β-indium(II) selenide (under biaxial strain of +1.6% in the (0001) plane, other dimensions fixed) was studied in GW (G₀W₀@PBE), where its computed Eg^dir equals 0.644 eV. In the lab, InSe (P63/mmc) shows a band gap of 1.34 eV (as the energy of the lowest free exciton, at 17 K, by optical absorption, on a single crystal).
Sc4InAlN6 [Cm, monoclinic] was studied in PBEsol, where its computed Eg^dir equals 1.319 eV.
Sr2TiSnO6 [I4/m, tetragonal] was studied in PBEsol, where its computed Eg^dir equals 2.854 eV.
cubic aluminum monophosphide was studied in PBEsol0, where its computed Eg^dir equals 4.577 eV. Measurements on it find a smallest direct gap of 3.63 eV (zincblende, 4 K, optical).
Within HSE06@PBE, Cs2BrI [P4/mmm] is found to have a computed Eg^dir of 4.636 eV.
magnesium zirconium trioxide [Cm, monoclinic] (under biaxial strain of -3.6% in the (001) plane, other dimensions fixed) was studied in GLLB-SC, where its computed Eg^dir equals 5.602 eV.
Within PBE, vacancy-ordered double perovskite Rb2TeCl6 [Fm-3m] is found to have a computed Eg^dir of 2.823 eV.
Within HSE06@PBE, zinc-blende gallium mononitride [F-43m, cubic] is found to have a computed Eg^dir of 2.737 eV. In experiments on GaN (F-43m), the band gap is 3.3 eV (cubic).